- Ga2Al3SeI9 (P1, #1): HSE06 calculated bandgap 4.13 eV
- Mg2SnS2Cl4 (P-3m1, #164): HSE06 calculated bandgap 2.49 eV
- BiMgZnAlTe2 (P3m1, #156): G0W0 with spin-orbit coupling calculated bandgap 0.87 eV
- hexagonal ZnIn2S4 (P-3m1, #164): HSE06 calculated bandgap 1.01 eV [experimental value: ZnIn2S4 (P63mc): band gap = 2.46 eV (powder, diffuse reflectance)]
- KTaTe2 (P63/mmc, #194): HSE06 calculated bandgap 1.01 eV
- HgAl2Te4 (Pc): DD-r2SCANH with spin-orbit coupling calculated bandgap 1.93 eV
- HfTiSnO6 (Pna21, #33): G0W0 with spin-orbit coupling calculated bandgap 5.06 eV
- ScIrS3 (R-3, #148): DD-r2SCANH with spin-orbit coupling calculated bandgap 1.35 eV
- Co5Si2B (I4/mcm, #140): r²SCAN calculated bandgap 0.00 eV
- TlAgZn2As2Se4S2 (I222, #23): HSE06 calculated bandgap 1.86 eV
- BeSiS3 (P42/mnm, #136): GW (G0W0@r2SCAN) calculated bandgap 4.38 eV
- Zr4O5N2 (Cc, #9): HSE06 calculated bandgap 3.87 eV
- HfZr2Ta2O11 (C2): HSE06 calculated bandgap 4.36 eV
- AlSi2P (R3m): DD-r2SCANH calculated bandgap 1.48 eV
- kesterite Cu2ZnSiSe4: HSE06 calculated bandgap 1.94 eV [experimental value: Cu2ZnSiSe4 (orthorhombic, wurtzite-derived, Pmn21): band gap = 2.2 eV]
- Sr(BrO3)2 (P21, #4): G0W0 with spin-orbit coupling calculated bandgap 6.99 eV
- PtSi2O5 (Pnma): HSE06 calculated bandgap 3.65 eV
- La3Au3BiSb3 (R3c, #161): HSE06 calculated bandgap 0.88 eV
- AlTiTe (P4/nmm, #129): optB86b-vdW calculated bandgap 0.00 eV
- GaAlSe3 (Pnma, #62): r2SCAN+rVV10 calculated bandgap 2.37 eV
- Ba3CeRuO6 (R-3c, #167): HSE06 calculated bandgap 1.66 eV
- Cs2Hg2Cd4Te7 (P42nm): HSE06 calculated bandgap 1.76 eV
- BeAl2S4 (Fd-3m, #227): HSE06 calculated bandgap 3.17 eV
- Sm6OsO12 (R-3, #148): HSE06 (remark: 4f levels left out) calculated bandgap 1.41 eV